Compound & Symmetry & System & measured & Theory & Remark & Result \\
\hline
CoRh & Amm2, no. 38 & - & - & AM05 & - & average DOS within approximately ±0.2 eV of the Fermi level 1.454 states/eV per atom; spin polarisation near the Fermi level 13.82 %; largest atomic spin magnetic moment 1.702 Bohr magnetons \\
WTiS2Se2 & P3m1 & - & - & HSE06+D3(BJ) & - & average DOS within approximately ±0.2 eV of the Fermi level 0.145 states/eV per atom \\
LaPdSi & P6̄m2, no. 187 & -1.2% [11̄00] uniaxial strain & - & DFT (r2SCAN) & - & average DOS within approximately ±0.2 eV of the Fermi level 0.666 states/eV per atom; average vF 4.241 10⁵ m/s; energy difference ΔE with respect to the unstrained lattice 0.775 meV/atom; uniaxial stress (tension positive) -1.007 GPa \\
Fe₃GaAl₂ & P4/mmm, no. 123 & - & - & hybrid DFT (HSE06) & doubtful: it relaxed to a cell whose proportions differ from the given one's by over 8% & average DOS within approximately ±0.2 eV of the Fermi level 0.257 states/eV per atom; spin polarisation near the Fermi level -27.49 %; largest atomic spin magnetic moment 2.882 Bohr magnetons \\
Sr₃Fe₂O₅ & Immm, no. 71 & at 2 GPa & Sr3Fe2O5 (Immm) at ambient pressure: ordered moment = 2.76 μB (for Fe, 1.4 K, neutron powder diffraction) & r2SCAN+rVV10 & - & average DOS within approximately ±0.2 eV of the Fermi level 0.216 states/eV per atom; spin polarisation near the Fermi level -64.13 %; largest atomic spin magnetic moment 3.228 Bohr magnetons \\
Sc₃NiCu₂ & Cmmm, no. 65 & +1.5% (001) biaxial strain & - & hybrid DFT (HSE06) & - & average DOS within approximately ±0.2 eV of the Fermi level 0.494 states/eV per atom; energy difference ΔE with respect to the unstrained lattice 3.991 meV/atom; average in-plane normal stress (+ tensile, − compressive) 2.634 GPa \\
Fe3PtN & Pm-3m & - & - & DFT (r2SCAN) & - & average DOS within approximately ±0.2 eV of the Fermi level 0.648 states/eV per atom; spin polarisation near the Fermi level -72.01 %; largest atomic spin magnetic moment 2.768 Bohr magnetons \\
Nb6InSn & Pm-3 & +2% uniaxial strain along [001] & - & WC & - & average DOS within approximately ±0.2 eV of the Fermi level 1.444 states/eV per atom \\